DFT results

Pd(IO3)2 in Pbca; HSE06, corrected for spin-orbit coupling; enthalpy of formation: -0.19 eV atom⁻¹
CdCl2-type NiI2; BLYP (remark: it relaxed far from the starting structure); magnetization M: 0.67 Bohr magnetons per atom
B1 BaSe; r²SCAN0; V/N: 36.5 Å³ per atom [experimental value: volume 35.94 Å³/atom (diffraction)]
Cs2Hg3I8 in Cm, on the r2SCAN+rVV10 structure; r²SCAN0; theoretical bandgap: 3.49 eV
tetragonal AgInSe2; RPBE; enthalpy of formation: -0.42 eV atom⁻¹ [experimental value: formation enthalpy -241.8 kJ/mol]
CuInTe2 in I-42d; r²SCAN0; K0: 50 GPa [experimental value: bulk modulus 45.4 GPa]
CsSCN in Pnma; SCAN; lattice parameter a: 8.010 Å; unit cell dimension b: 6.265 Å; c: 8.369 Å [experimental value: a = 7.978, b = 6.332, c = 8.332 Å (diffraction, on the paper's own axes)]
rutile-type RuO2; r2SCAN (remark: the same as without the splitting, since it is a metal in r²SCAN); maximum Gamma-point phonon wavenumber with the LO-TO correction: 709 cm⁻¹
rocksalt SnTe; PBE0; theoretical bandgap: 0.73 eV [experimental value: band gap 0.18 eV (NaCl type, at L)]
chalcopyrite ZnGeAs2; optB86b-vdW; elastic stiffness c33: 97.1 GPa; elastic stiffness c44: 49.9 GPa; elastic stiffness c66: 49.0 GPa
CeNi2Al3 in P6/mmm; revTPSS; V/N: 15.8 Å³ per atom
β-PdH; LAK; V/N: 9.2 Å³ per atom [experimental value: volume 8.12 Å³/atom (diffraction)]
orthorhombic LiGaSe2, on the r2SCAN structure; B3LYP; theoretical Eg^dir: 3.48 eV [experimental value: band gap 3.57 eV]
green phase BaY2CuO5; revPBE+D3 (remark: of the electrons alone, at long wavelengths); n: 2.49; Δn: 0.444
BaSnS2 in P21/c; r2SCAN; enthalpy of formation: -1.49 eV atom⁻¹
SmBiW2O9 in Pnma; optB86b-vdW (remark: 4f levels left out); theoretical bandgap: 2.89 eV
ErAu in Pm-3m; MS2; V/N: 21.6 Å³ per atom [experimental value: volume 21.94 Å³/atom (diffraction)]
delafossite CoPdO2; r²SCAN+U, Reuss's bound, as under hydrostatic pressure; K0: 221 GPa [experimental value: bulk modulus 224 GPa (3-layer polytype, powder, high-pressure XRD to 10 GPa)]
La4Cu6MnS10 in P-1; r²SCAN+D3 (remark: D3 may have made this false); lattice parameter a: 6.548 Å; unit cell dimension b: 7.270 Å; c: 8.768 Å; unit cell angle ∠(b, c): 83.58 degrees; lattice parameter β: 74.33 degrees; lattice angle γ: 89.91 degrees
EuBiW2O9 in Pnma; PBE+D3; spin magnetic moment of Eu: 5.95 Bohr magnetons
NaH in Fm-3m, on the r2SCAN structure; RPA; enthalpy of formation: -0.33 eV atom⁻¹ [experimental value: formation enthalpy -56.44 kJ/mol (powder, 298 K, calorimetry)]
dolomite (CaMg(CO3)2); AM05; theoretical bandgap: 5.09 eV
LuSi in Cmcm; PET-OMat (a learned potential that was trained on PBE), at its own relaxed structure and not DFT's; V/N: 20.3 Å³ per atom
sylvanite (AgAuTe4); BLYP (remark: without LO-TO splitting); ω_max(Γ): 150 cm⁻¹ [experimental value: highest zone-centre phonon 158 cm⁻¹ (300 K, polarized Raman)]